Calculated properties

Compound; Symmetry; Case; Functional; Remark; Result; measured
Br₃Cl₃Cs₂Ge₂; Cm, No. 8; -; LDA; doubtful: the gap is so narrow that the bands may be inverted; directional harmonic mean hole mass ⟨1/m_h*⟩⁻¹ 0.033 mₑ; -
lithium manganese(III) oxide; P2/c, No. 13; -; CHGNet 0.3.0 (machine-learned potential); -; average volume per atom 9.7 Å³/atom; LiMnO2 (Pmmn): volume 9.23 Å³/atom (diffraction)
Li4CaN2; I41/amd; -; MACE-MPA-0 (machine-learned potential); -; "shear modulus (VRH average) 35.55 GPa; isotropic Young's modulus in the Voigt–Reuss–Hill (VRH) scheme 89.23 GPa; C11 132.4 GPa; C12 15.49 GPa; C13 30.32 GPa; C33 129.8 GPa"; -
MoSe₂Te₂W; P3m1, No. 156; -; LDA; doubtful: the k-points may have missed a band edge, or a crossing of bands; conduction-band effective mass 0.53 mₑ; -
Tl2Ga2SeTe3; Cmcm; -; PET-OMat-S (machine-learned potential); -; "frequency of the highest optical mode at Γ in the computed cell 232.2 1/cm; total energy with respect to the Fmm2-ordered phase -0.907 meV/atom"; -
gamma-CuBr; F-43m; -; HSE06; -; calculated minimum direct band gap 2.220 eV; band gap 2.94 eV (cubic, 300 K, direct)
CoPdRuSi₆; P3m1, No. 156; -; PBE; -; E_form -0.32 eV per atom; -
hexagonal lanthanum oxide; P3̄m1, No. 164; under biaxial strain of -1.6% in the (0001) plane; PBEsol; -; "strain energy E_s 6.441 meV/atom; average in-plane stress (σ_xx + σ_yy)/2 (tensile > 0) -4.012 GPa"; -
Fe₅Mn; P2/m, No. 10; -; PBEsol; -; magnetic moment 1.87 μ_B/atom; -
ordered W₀.₇₅Mo₀.₂₅Te₂; Pm, No. 6; +2.25% [001] uniaxial strain; PBE+D3(BJ); -; average volume per atom 25.0 Å³/atom; -
TiBi2FeO6; C2/m; -; SCAN; doubtful; magnetic moment 0.42 μ_B/atom; -
Ca₂O₆TiZr; P4/mmm, No. 123; keeping the Sr₂ZrTiO₆ lattice; HSEsol; -; calculated minimum direct band gap 3.509 eV; -